r2SCAN meta-GGA gives orthorhombic CaYCuS$_{3}$ (Pnma, orthorhombic) a heat of formation of -1.87 eV/atom. r2SCAN meta-GGA predicts that cubic Sr$_{4}$MgNb$_{3}$O$_{12}$ (Im$\bar{3}$m, cubic) has a heat of formation of -3.15 eV/atom. r2SCAN meta-GGA predicts that monoclinic Tl$_{2}$SrF$_{8}$ (C2/m, monoclinic) has a heat of formation of -2.64 eV/atom. r2SCAN meta-GGA predicts that tetragonal Fe$_{5}$CoSi$_{2}$ (P$\bar{4}$m2, tetragonal) has a heat of formation of -0.26 eV/atom. r2SCAN+U+rVV10 predicts that triclinic FeRu$_{2}$(CO)$_{6}$Cl$_{6}$·8H$_{2}$O (P$\bar{1}$, triclinic) has a heat of formation of -1.02 eV/atom. r2SCAN meta-GGA predicts that orthorhombic Rb$_{2}$ZnH$_{4}$ (Pnma, orthorhombic) has a heat of formation of -0.33 eV/atom. r2SCAN+rVV10 predicts that C6H7N3O (C2/c) has a heat of formation of -0.13 eV/atom. r2SCAN+U gives Li6FeV(CO3)2(PO4)2 (Pm) a heat of formation of -2.25 eV/atom. r2SCAN+U+rVV10 predicts that monoclinic FeSbO$_{2}$Br (P2$_{1}$, monoclinic) has a heat of formation of -1.29 eV/atom. r2SCAN meta-GGA predicts that tetragonal Sr$_{2}$Ir$_{3}$AgGa$_{4}$ (P$\bar{4}$m2, tetragonal) has a heat of formation of -0.54 eV/atom. r2SCAN meta-GGA predicts that NiPd6Pt2 (C2/m) has a heat of formation of -0.01 eV/atom. r2SCAN+rVV10 predicts that tetragonal Ba$_{2}$Sc$_{2}$Sb$_{2}$S (I4/mmm, tetragonal) has a heat of formation of -1.45 eV/atom. r2SCAN meta-GGA predicts that NiAs-type CrSb has a heat of formation of -0.15 eV/atom. As measured, CrSb (P63/mmc) has a formation enthalpy of -6 kJ/mol (give or take 0.028, at 298 K, by direct synthesis calorimetry). r2SCAN+rVV10 gives monoclinic CsEr$_{5}$S$_{8}$ (C2/m, monoclinic) a heat of formation of -2.36 eV/atom. r2SCAN meta-GGA gives MgMoRh6 (P4/mmm) a heat of formation of -0.26 eV/atom. r2SCAN+rVV10 predicts that cubic ordered RbBr$_{0.75}$Cl$_{0.25}$ (Pm$\bar{3}$m, cubic) has a heat of formation of -2.05 eV/atom.